When monoclinic scandium orthoarsenate (ScAsO4) [No. 13] is calculated with r²SCAN, the heat of formation is -2.38 eV per atom. We ran r²SCAN on cubic Li3HgN [No. 221] and found that its heat of formation is -0.34 eV per atom. We ran r²SCAN on dinickel orthosilicate spinel and found that its heat of formation is -1.96 eV per atom. Experiment gives it a formation enthalpy of -1390 kJ/mol, or -2.058 eV/atom (powder, 298.15 K). We ran PBE on rhombohedral RbPrTe2 [No. 166] and found that its heat of formation is -1.41 eV per atom. When orthorhombic ordered AlOBr0.5Cl0.5 [No. 38] is calculated with r2SCAN+rVV10, the heat of formation is -2.52 eV per atom. We ran PBE0 on matlockite-type strontium bromide fluoride [No. 129] and found that its heat of formation is -3.26 eV per atom. When monoclinic Ba3AsI3 [No. 11] is calculated with r2SCAN+rVV10, the heat of formation is -1.87 eV per atom. When Ti2N [P-31m] is calculated with r²SCAN, the heat of formation is -1.39 eV per atom. Experiment gives Ti2N (P42/mnm) a formation enthalpy of -397.4 kJ/mol (handbook value quoted as experimental). When hexagonal EuIn2 [No. 187] is calculated with PBE, the heat of formation is -0.48 eV per atom. When YPt2In [P63/mmc] is calculated with r²SCAN, the heat of formation is -1.07 eV per atom. When tetragonal Ta8HgSe [No. 129] (spin-unpolarized) is calculated with r2SCAN+rVV10, the heat of formation is -0.11 eV per atom. We ran r²SCAN on tetragonal Na2SrAs2 [No. 139] and found that its heat of formation is -0.77 eV per atom.